Simulation summary

Within GGA-PBEsol, As2BIn (R3m) is found to have a volume of 20.4 Å³/atom.
4H-CSi (P63mc) (at p = 12 GPa) was studied in GFN1-xTB (tight binding), where its volume equals 10.7 Å³/atom. Experimentally, CSi (24-layer polytype, R3m) at ambient pressure has a volume of 10.37 Å³/atom (diffraction).
Within GGA-PBEsol, NbNi6V (C2/m) is found to have a volume of 11.3 Å³/atom.
Within PET-OMat-S (machine-learned potential), CdZn3S3Se (P3m1) is found to have a volume of 22.5 Å³/atom.
Co2P (Fm-3m) ((001) in-plane biaxial strain of +0.75%) was studied in GGA-PBEsol, where its volume equals 11.1 Å³/atom. Experiment gives unstrained Co2P (Pnma) a volume of 10.92 Å³/atom (diffraction).
Within EAM (force field), CoPd (Pm-3m) is found to have a volume of 13.1 Å³/atom.
AgMgSb (F-43m) was studied in MACE-MPA-0 (machine-learned potential), where its volume equals 23.8 Å³/atom. Experiment gives AgMgSb (I-4c2) a volume of 22.27 Å³/atom (diffraction).
pyrochlore Ge2O7Sc2 was studied in GGA-PBEsol, where its volume equals 10.1 Å³/atom.
Within GGA-PBEsol, B2 CoFe (Pm-3m) is found to have a volume of 11.0 Å³/atom. Experimentally, it has a volume of 11.66 Å³/atom (diffraction).
Cu2O (Pn-3m) (uniaxially strained by -1.5% along [001]) was studied in LDA+U, where its volume equals 12.3 Å³/atom. In experiments on unstrained Cu2O (Pn-3m), the volume is 12.97 Å³/atom (diffraction).
Within GGA-PBE, BiO3Sc (P4mm) is found to have a volume of 14.9 Å³/atom. In the lab, BiO3Sc (C2) shows a volume of 13.73 Å³/atom (diffraction).
Within GGA-PBEsol, AgMnPtSn (F-43m) is found to have a volume of 16.6 Å³/atom.
BiNaSe2 (R-3m) was studied in GGA-PBE, where its volume equals 27.6 Å³/atom.
Pb5STe4 (I4/mmm) (at p = 1 GPa) was studied in PET-OMat-S (machine-learned potential), where its volume equals 33.1 Å³/atom.
Within r2SCAN meta-GGA, Ge3Si (P-4m2) ((001) in-plane biaxial strain of +3.6%) is found to have a volume of 23.1 Å³/atom.
RhCuAl4 (Cmmm) (at 10 GPa) was studied in SevenNet-0 (machine-learned potential), where its volume equals 15.2 Å³/atom.
Bi4O4SeTe (Cmmm) was studied in r2SCAN meta-GGA, where its volume equals 19.6 Å³/atom.
Ta2Se5 (Pmmn) was studied in GGA-PBEsol, where its volume equals 31.0 Å³/atom.
Within PET-OMAD-S (machine-learned potential), HfO4Zr (C2/m) (ordering with C2/m symmetry, 25% of pairs unlike) is found to have a volume of 14.0 Å³/atom.
Within PBE+D3(BJ), wurtzite CdSe ((0001) in-plane biaxial strain of -2.4%) is found to have a volume of 27.7 Å³/atom. When unstrained CdSe (P63mc) is measured, the volume is 28.05 Å³/atom (diffraction).
Ga6N5P (P3m1) was studied in GFN1-xTB (tight binding), where its volume equals 14.7 Å³/atom.
GaAl2P3 (Imm2) was studied in GFN1-xTB (tight binding), where its volume equals 21.7 Å³/atom.
Within DFT-LDA, AsGa5Sb4 (P4/mmm) is found to have a volume of 21.0 Å³/atom.
B4InN4P (R3m) was studied in GGA-PBE, where its volume equals 8.8 Å³/atom.
Within SevenNet-l3i5+D3(BJ) (machine-learned potential), AlGaP2 (P3m1) (at p = 1 GPa) is found to have a volume of 20.0 Å³/atom.
Al4As7Ga3 (R3m) (ordering with R3m symmetry, 29% of pairs unlike) was studied in GGA-PBE, where its volume equals 23.6 Å³/atom.
HfPbS3 (Pnma) (uniaxially strained by -0.5% along [010]) was studied in SevenNet-l3i5 (machine-learned potential), where its volume equals 24.7 Å³/atom. Experiment gives unstrained HfPbS3 (Pnma) a volume of 23.40 Å³/atom (diffraction).
Within r2SCAN+D3(BJ), Sn2Pt2S7Se (Cm) is found to have a volume of 21.7 Å³/atom.
Within MS2, CoCuSn2 (P-3m1) (-2.4% biaxial strain in the (11-20) plane) is found to have a volume of 16.7 Å³/atom.
HgZnSSe (R3m) was studied in GGA-PBEsol, where its volume equals 23.8 Å³/atom.
Within GGA-PBEsol, Pd2Si4TiZr (Pm) ((100) in-plane biaxial strain of +2%) is found to have a volume of 15.7 Å³/atom.
Within GGA-PBE, NbP2Ta (Cm) is found to have a volume of 16.0 Å³/atom.